Calculated properties

1. monoclinic Sc3NiZn2 (space group P2/m, No. 10): PBEsol cell volume per atom 17 A^3/atom
2. monoclinic Sr2Cu2HfSe5 (space group C2/m, No. 12): PET-OMat-S (machine-learned potential) cell volume per atom 24 A^3/atom
3. FeCo4Pd4Pt (space group Pmm2): PBEsol cell volume per atom 13 A^3/atom
4. Pt3Ni4 (space group R3m): r2SCAN cell volume per atom 13 A^3/atom
5. tetragonal Sc5Ag4Zn (space group P4/mmm, No. 123): MACE-MPA-0 (machine-learned potential) cell volume per atom 20 A^3/atom
6. tetragonal Ta3NbMo2 (space group P4/mmm, No. 123): r2SCAN cell volume per atom 17 A^3/atom
7. tetragonal NiPd2Fe (space group P4/mmm, No. 123): PET-OMat-S (machine-learned potential) cell volume per atom 13 A^3/atom
8. CsRbAg6Te4 (space group C2/m): r2SCAN cell volume per atom 38 A^3/atom
9. tetragonal Pd4Au4Bi (space group I4/mmm, No. 139): r2SCAN cell volume per atom 17 A^3/atom
10. orthorhombic CdTe (space group Pbca, No. 61): HSE06 cell volume per atom 37 A^3/atom [experimental value: CdTe (F-43m): volume = 34.01 Å³/atom (diffraction)]
11. cubic Fe8Co4SiGe3 (space group P-43m, No. 215): r2SCAN cell volume per atom 11 A^3/atom
12. monoclinic PdAu6In2 (space group C2/m, No. 12): PBEsol cell volume per atom 17 A^3/atom